First-principles data

formula; space group; case; method; remark; calculated smallest direct gap [eV]; observed
LiAsBr4; C2/m; -; PBE+D3(BJ); -; 2.189; -
ordered AlP₀.₈Sb₀.₂; No. 82; -; HSE06@PBE; -; 2.332; -
GaAl₂BSb₄; No. 25; -; GW (G₀W₀@PBE); -; 0.563; -
MgCdSnGeO6; R3; +3% biaxial strain in the (0001) plane; optB88-vdW; -; 1.465; -
BaSrHf₂O₆; No. 123; uniaxial ε_[010] = +2%, ε⊥ = 0; HSE06 hybrid DFT; -; 5.348; -
CsAu₂Br₃; No. 63; fixed CsAu₂I₃ cell; optB88-vdW; -; 1.402; -
Ba₂ZrTiO₆; No. 225; at 5 GPa; revPBE; -; 2.426; -
cuprite (red copper oxide); -; -; GW (G₀W₀@PBE); -; 1.237; band gap = 2.17 eV (cuprite)
LaIn₂BO₆; No. 155; fixed LaGa₂BO₆ cell; DFT (PBE); -; 1.545; -
ordered InP₀.₅Sb₀.₅; No. 115; fixed In₂PAs cell; HSE06 hybrid DFT; -; 0.486; -
ordered In₀.₇₅Al₀.₂₅N; No. 160; (0001) in-plane biaxial strain of +1.6%; DFT-LDA; doubtful: the gap is so narrow that the bands may be crossed or inverted; 0.041; -
ordered Si₀.₃₇₅Ge₀.₆₂₅; No. 25; (100) in-plane biaxial strain of -0.75%; HSE06 hybrid DFT; -; 1.127; -
Zr₂TiO₆; No. 164; at 12 GPa; BLYP; -; 2.169; -
In₂GaAlS₆; No. 146; at 4 GPa; HSE06@PBE; -; 2.099; -
Sc2InN3; P-3m1; -; DFT-LDA; -; 1.002; -
wurtzite magnesium selenide; -; -; DFT-LDA; -; 2.410; MgSe (zinc blende, F-43m): band gap = 4.05 eV (300 K)
Ga₃ScO₆; No. 146; -; DFT (PBE); -; 3.156; -
cubic lead(II) titanate; No. 221; -; HSE06 hybrid DFT; -; 2.555; -
wurtzite CdTe; P63mc; -; DFT (PBE); -; 0.643; CdTe (P63mc): band gap = 1.47 eV (film, UV-Vis absorption)
CaCo2SnO6; R32; at 9 GPa; DFT (PBEsol); doubtful: the gap is so narrow that the bands may be crossed or inverted; 0.234; -
Pb₃S₂Se; No. 139; (001)-plane biaxial strain: +1%, cell clamped out of plane; HSE06@PBE; -; 0.619; -
ZnO; P63mc; -; PBE+D3(BJ); -; 0.650; ZnO (wurtzite, P63mc): band gap = 3.37 eV
Cd4HgS2Te3; Cm; -; PBE+D3(BJ); doubtful: the gap is so narrow that the bands may be crossed or inverted; 0.140; -
NaYAsBr; R3m; -2% biaxial strain in the (0001) plane; revPBE; -; 2.012; -
SiCO₄; No. 65; at 20 GPa; HSE06@PBE; -; 4.166; -
PbZnTe₂; No. 156; fixed PbCdTe₂ cell; HSE06 hybrid DFT; -; 1.886; -
ordered ZrBr₂.₅Cl₁.₅; No. 1; (010)-plane biaxial strain: +2.4%, cell clamped out of plane; PBE0@PBE; -; 5.115; -
MgCdTe2; P-4m2; -; r2SCANh; -; 2.401; -
Ga₃Al₃P₅As; No. 25; uniaxial strain ε = +1% along [100]; HSE06@PBE; -; 2.232; -
Ga₂Al₅As₇; No. 5; C2-type order, 52% pairs of dissimilar atoms; DFT (PBE); -; 1.688; -
cubic zirconium(IV) oxide; -; -; HSE06@PBE; -; 5.781; ZrO2 (monoclinic, P21/c): smallest direct gap = 5.3 eV (electron energy loss spectroscopy)
calcium diiodide; -; 2D slab, fixed PbI₂ cell; HSE06@PBE; -; 5.734; -